1. monoclinic Ba₂CaWO₆ (space group C2/m), -1% strain applied along the [001] axis: GGA-PBEsol (remark: without LO-TO splitting) highest-frequency Γ mode without LO–TO splitting 819 cm-1 [measured: unstrained Ba2CaWO6 (I4/m): highest zone-centre phonon 834 cm⁻¹ (powder, Raman)]
2. rhombohedral CdGe₂As₂ (space group R3̄m): r²SCAN+rVV10 cell volume per atom 20.7 A^3/atom
3. rhombohedral ZnIn₂S₄: LDA+U cell volume per atom 21.6 A^3/atom [measured: volume 22.65 Å³/atom (diffraction)]
4. SnCO2Cl (space group C2/m): LMBJ theoretical minimum direct band gap 3.421 eV
5. orthorhombic Cu₂Ni (space group Cmcm): EAM (force field) cell volume per atom 11.7 A^3/atom
6. wolframite-type MgMoO₄ (space group P2/c), at 2 GPa: SCAN+rVV10 cell volume per atom 10.6 A^3/atom [measured: MgMoO4 (C2/m) at ambient pressure: volume 13.23 Å³/atom (293 K, diffraction)]
7. orthorhombic TiTaB₂ (space group Amm2): SevenNet-l3i5 (machine-learned potential) bulk modulus K 226 GPa
8. hexagonal ZrNi₂Hg₃ (space group P6/mmm): N12 lowest zone-center optical phonon frequency (negative if imaginary) -58.93 cm-1
9. KNa2Ag3SbP (space group R3m): PET-OMAD-S (machine-learned potential) cell volume per atom 24.4 A^3/atom
10. hexagonal HfTi₂ (space group P6/mmm): rev-vdW-DF2 N(E) within ~0.2 eV of EF 0.903 states/eV per atom, ⟨vF⟩ 2.676 10⁵ m/s
11. hexagonal CaRu₂Ga₃ (space group P6/mmm): LDA enthalpy of formation -0.36 eV per atom
12. orthorhombic WMoRu₃Ir₃ (space group Amm2): HISS cell volume per atom 13.8 A^3/atom
13. CsHg2GaSe4 (space group I222): GGA-PBEsol theoretical band gap 1.29 eV
14. MgRhN (space group P4/mmm): r²SCAN cell volume per atom 12.2 A^3/atom
15. Ba3SrMg2P4 (space group Cm): r²SCAN calculated density 3.756 g/cc, mean NN distance 2.834 Å, lattice constant a 17.05 Å, b lattice parameter 4.459 Å, lattice parameter c 7.820 Å, cell angle beta (conventional cell) 90.69 degrees
16. orthorhombic MoN (space group Pnma): HSE cell volume per atom 9.8 A^3/atom [measured: MoN (P63mc): volume 10.01 Å³/atom (diffraction)]
17. orthorhombic Zr₂Zn₃Ga (space group Pmm2): r²SCAN+SOC (remark: doubtful: it includes the strain energy of another functional's geometry) enthalpy of formation -0.46 eV per atom
18. orthorhombic HfNbGe₂ (space group Imm2), fixed HfMoGe₂ cell: LDA N(E) within ~0.2 eV of EF 0.929 states/eV per atom, ⟨vF⟩ 2.210 10⁵ m/s
19. orthorhombic RbH₂SeI (space group Pmma): PBEsol+SOC electron band mass 0.36 m_0
20. orthorhombic FePt₃B₂ (space group Fmm2): PET-OMat-S (machine-learned potential) (remark: without LO-TO splitting) highest-frequency Γ mode without LO–TO splitting 360 cm-1
21. trigonal ordered Mg₀.₁₂₅Zn₀.₈₇₅S₀.₁₂₅Se₀.₈₇₅ (space group P3m1): r²SCAN theoretical minimum direct band gap 1.979 eV
22. hexagonal YNi₃Ag₂ (space group P6/mmm): HSE theoretical band gap 0.00 eV
23. rhombohedral Au₃SbSeTe₃ (space group R3m): GGA-PBEsol N(E) within ~0.2 eV of EF 0.587 states/eV per atom, Voigt–Reuss–Hill shear modulus 24.81 GPa, VRH Young's modulus 65.21 GPa, stiffness matrix element C11 102.9 GPa, stiffness matrix element C12 51.58 GPa, stiffness matrix element C13 35.96 GPa
24. hexagonal YTiB₄ (space group P6/mmm): GGA-PBEsol room-temperature resistivity 7.7 μΩ·cm